Within MVS, the (010) surface of TaMoN [Cm] (4.4 Å film) is found to have an average DOS within approximately ±0.2 eV of the Fermi level of 0.436 states/eV per atom. Within HSE06, Bi at the Se position (Bi_Se) (3-fold site) in KCuZrSe3 (potassium copper zirconium selenide) [Cmcm] (substitution level 1/18) is found to have a theoretical widest DOS gap near the Fermi level E_F of 0.516 eV and a theoretical electronic gap between occupied and empty levels of 0.000 eV. As measured, undoped KCuZrSe3 (Cmcm) has a band gap of 0.9 eV (powder, diffuse reflectance). Zr2O (zirconium oxide) [P4_2/mnm] was studied in r2SCAN+D3(BJ)-ATM, where its cell volume per atom equals 15.9 Å³/atom. Within LDA, a neutral As vacancy defect (Vac_As) (site 4 of 4) in a sheet of GeAs2 (germanium diarsenide) (48-atom host supercell) is found to have a net spin magnetic moment per cell of 1 Bohr magnetons and a largest local spin magnetic moment μ_spin of 0.341 Bohr magnetons. A neutral H vacancy defect (Vac_H) (6-fold site) in Cs3PdH5 (cesium palladium hydride) [P4/mbm] (36-atom host supercell) was studied in mBEEF, where its net spin magnetic moment per cell equals 1 Bohr magnetons and its largest local spin magnetic moment μ_spin equals 0.027 Bohr magnetons. Within HSEsol, SrGeF [C2/m] is found to have a theoretical band-gap energy of 1.03 eV. Within r²SCAN, Y at the La position (Y_La) in intermetallic Mg2LaAg [F-43m] (substitution level 1/8) is found to have an energy of substitution of 0.10 eV. The (10-10) face of intermetallic ScPd2Ga [P6_3/mmc] (7.4 Å slab) was studied in r2SCAN+SOC, where its average DOS within approximately ±0.2 eV of the Fermi level equals 0.634 states/eV per atom. Within LDA, a (100) slab of intermetallic SrMg2Ag4 (film thickness ~11 Å, plane indexed on the ordered lattice, Au replacing the outermost Ag atoms) is found to have a theoretical band-gap energy of 0.00 eV. Within r2SCAN+rVV10, CaCu3Ge4O12 [Im-3] is found to have a net magnetization of 0.15 Bohr magnetons per atom. Within r2SCAN+D3(BJ), Zn substituting for S (site 2 of 3) in HfS3 [P21/m] (1 in 24) is found to have an energy of substitution of 1.04 eV. The (100) surface of tetragonal YOCl [P4/nmm] (9.7 Å film) was studied in LAK, where its VBM depth below vacuum equals 6.25 eV. BaFeRhAs2 (barium iron rhodium arsenide) [I-4m2] was studied in PBEsol, where its lowest ω_opt(Γ) (< 0 if imaginary) equals 87.65 cm⁻¹. A neutral S vacancy defect (Vac_S) in MgZn2SSe2 [I-4m2] (54-atom cell, μ_i = μ_i(pure element)) was studied in PET-MAD-S 1.6+D3(BJ) (machine-learned potential), where its formation enthalpy equals 4.32 eV. Fe at the vanadium position (Fe_V) (5-fold site) in V4N3 (vanadium nitride) [I4/mmm] (substitution level 1/20) was studied in BEEF-vdW, where its average DOS within approximately ±0.4 eV of the Fermi level equals 0.665 states/eV per atom, its spin polarization ratio near the Fermi energy equals 0.06 %, its net spin magnetic moment per cell equals 3.319 Bohr magnetons and its largest local spin magnetic moment μ_spin equals 2.761 Bohr magnetons. A neutral Au vacancy defect (Vac_Au) (site 2 of 5) in intermetallic MgMnAu14 [P4/mmm] (32-atom cell, μ_i = μ_i(pure element)) was studied in PBEsol, where its formation enthalpy equals 0.51 eV. Within HISS+SOC, Zr2TaSe6 [R-3] (remark: doubtful: the average over energy may be far from the value at the Fermi level itself, and can even change the other way) is found to have an average DOS within approximately ±0.2 eV of the Fermi level of 0.317 states/eV per atom. Within r²SCAN, a neutral Fe self-interstitial (Fe_i) in Ti3FeS6 (titanium iron sulfide) [P-31c] (40-atom host supercell) is found to have a largest host-atom relaxation distance of 0.082 Å. Ti5Se4 [I4/m] was studied in optB88-vdW, where its average DOS within approximately ±0.4 eV of the Fermi level equals 0.753 states/eV per atom. A (110) film of NaBa2RuO6 (about 12 Å thick) was studied in r²SCAN, where its E_vac − E_F equals 4.74 eV. Within PBEsol, the (100) surface of Mg4AgCu [I422] (9.7 Å film) is found to have a specific surface energy of 1.07 J m-2. A neutral Ti vacancy in Ti2Ru3Ga [P4/mmm] (24-atom cell) was studied in r2SCAN+SOC, where its average DOS within approximately ±0.4 eV of the Fermi level equals 0.635 states/eV per atom. Within MS1, V substituting for Hf (site 2 of 3) in Hf3ZrS5Se3 [P3m1] (1 in 9) is found to have a net spin magnetic moment per cell of 1.035 Bohr magnetons and a largest local spin magnetic moment μ_spin of 1.235 Bohr magnetons. A neutral Se vacancy defect (Vac_Se) (site 3 of 3) in ordered Hf0.5Zr0.5S1.25Se0.75 [Pm] (24-atom host supercell) was studied in r2SCAN+D3(BJ) (remark: doubtful: the moment doesn't fit the electron count, so bands are partly filled on this k-mesh), where its theoretical widest DOS gap near the Fermi level E_F equals 0.456 eV and its theoretical electronic gap between occupied and empty levels equals 0.000 eV.